Simulation summary

ordered Ba₀.₅Sr₀.₅O₂ in Pmmn (2 + 2 superlattice) was studied in r²SCAN, where its effective mass of electrons equals 0.59 m_e.
Within WC, Sc2InN3 in Immm (remark: doubtful: it includes the strain energy of another functional's geometry) is found to have a formation energy of -1.27 eV/atom.
Within vdW-DF-cx, titanium in Fm-3m is found to have a DOS within ~0.4 eV of EF of 1.602 states/eV per atom, a direction-averaged ωp of 6.086 eV and a ρ × λ (directional average) of 5.245 10⁻¹⁶ Ω m². Experimentally, Ti (P63/mmc) has a plasma energy of 2.52 eV (Drude fit by eye to infrared optical constants).
An atomically thin sheet of indium monoselenide (two layers, parallel, Se over In) was studied in r2SCAN+rVV10, where its theoretical direct band gap equals 1.530 eV.
ordered GaAs₀.₅P₀.₅ in P2/m (1 + 1 superlattice) was studied in PBE, where its average volume per atom equals 22.5 Å^3/atom.
Within PBEsol, PdPtAu₂ in P-6m2 (2 + 2 superlattice) is found to have a DOS within ~0.4 eV of EF of 0.644 states/eV per atom.
ordered EuSe₀.₅Te₀.₅ in P4/mmm was studied in PET-OMat-S (machine-learned potential), where its average volume per atom equals 32.2 Å^3/atom.
potassium aluminum tetrafluoride in I-4m2 was studied in PBEsol, where its hole effective mass (harmonic mean over directions) equals 3.582 m_e.
BaPbHf₂O₆ in P4/mmm was studied in SCAN (remark: doubtful), where its hole effective mass (harmonic mean over directions) equals 1.547 m_e.
Within PBE, ordered Al₀.₅Ga₀.₅P₀.₅As₀.₅ in R3m is found to have a hole effective mass (harmonic mean over directions) of 0.212 m_e.
CdZn3SeSTe2 in P3m1 (1 + 1 superlattice) was studied in LDA, where its formation energy equals -0.46 eV/atom.
2H-WSe2 in P63/mmc was studied in optB88-vdW, where its effective mass of electrons equals 0.54 m_e.
CoCuAl in P3m1 was studied in PBE, where its average volume per atom equals 12.5 Å^3/atom.
Within PBEsol, ordered SnS₀.₅Se₀.₅Te in P3m1 is found to have a DOS within ~0.4 eV of EF of 0.435 states/eV per atom.
Within PET-OMAD-S (machine-learned potential), Mg₂ZnCdHg₂Te₆ in Pmn2₁ (2 + 2 superlattice) is found to have a G_VRH of 12.67 GPa, a VRH-averaged elastic modulus E of 34.31 GPa, a Poisson's ratio (Hill) of 0.354, a vL (polycrystal) of 3.095 km/s, a transverse wave speed cT in a polycrystalline solid of 1.472 km/s and an elastic-constant Debye temperature TD of 153.7 K.
Within PBE+D3(BJ), a sheet of MoSe2 (two layers, turned 180°, Se over Se) is found to have an EA of 3.88 eV.
Within PBEsol, hcp Co in P63/mmc is found to have a length of lattice vector a of 2.452 Å, a unit cell dimension c of 3.961 Å, a mass density of 9.489 g/cm³, a ⟨dNN⟩ of 2.435 Å and a Co–neighbour distance averaged over the 12 closest atoms of 2.443 Å. When it is measured, a = 2.5, c = 4.1 Å (hexagonal) and the density is 8.9 g/cm³ (hexagonal, 298 K).
TaWMo in Fmm2 was studied in r2SCAN+rVV10 (remark: doubtful: it includes the strain energy of another functional's geometry), where its formation energy equals -0.06 eV/atom.
ZrSnS₃Te in P1 (1 + 1 superlattice) was studied in GLLB-SC, where its hole effective mass (harmonic mean over directions) equals 1.665 m_e.
nickel disilicide in Fm-3m was studied in rSCAN, where its DOS within ~0.4 eV of EF equals 0.267 states/eV per atom.
Within PBE, an atomically thin sheet of GST124 (two layers, turned 180°, Te over Te) (remark: doubtful) is found to have an EA of 4.17 eV.
An atomically thin sheet of Bi₂Te₂S (two layers, turned 180°, Te over S) was studied in RPBE+D3, where its EA equals 4.39 eV.
Within LDA, PtPdSi in I-4m2 is found to have a formation energy of -0.72 eV/atom.
Li₂CuHgSb₂ in P3m1 (4 + 4 superlattice) was studied in PBEsol+D3(BJ), where its DOS within ~0.4 eV of EF equals 0.301 states/eV per atom.
Within SevenNet-0 (machine-learned potential), ordered Mg₀.₅Zn₀.₅O in P-6m2 is found to have a formation energy of -2.05 eV/atom.
Within HSEsol, a sheet of MoTe2 (two layers, parallel, Te over Te) is found to have a theoretical bandgap energy of 1.54 eV.
IrPtNi₂GeSi₃ in Pm (2 + 2 superlattice) was studied in PBEsol, where its mass density equals 10.19 g/cm³, its ⟨dNN⟩ equals 2.343 Å, its length of lattice vector a equals 5.888 Å, its cell parameter along the b axis equals 3.408 Å, its unit cell dimension c equals 10.74 Å and its ∠(a, c) of the conventional cell equals 90.16 degrees.
An atomically thin sheet of cobalt(II) chloride (two layers, parallel, Cl over a deeper Cl) was studied in PBEsol, where its total magnetic moment per atom equals 1.00 Bohr magnetons per atom.
An atomically thin sheet of Ge₂Sb₂S₅ (two layers, parallel, S over a deeper S) was studied in PBE0@PBE, where its theoretical direct band gap equals 1.347 eV.
Zn4SSe2Te in I-42m was studied in PBE, where its average volume per atom equals 24.0 Å^3/atom.
ordered NiPtGe₀.₅Si₁.₅ in Pm (1 + 1 superlattice) was studied in PBE, where its average volume per atom equals 14.2 Å^3/atom.
Within PBEsol, ordered HgTe₀.₂₅S₀.₂₅Se₀.₅ in P3m1 (1 + 1 superlattice) is found to have an average volume per atom of 29.5 Å^3/atom.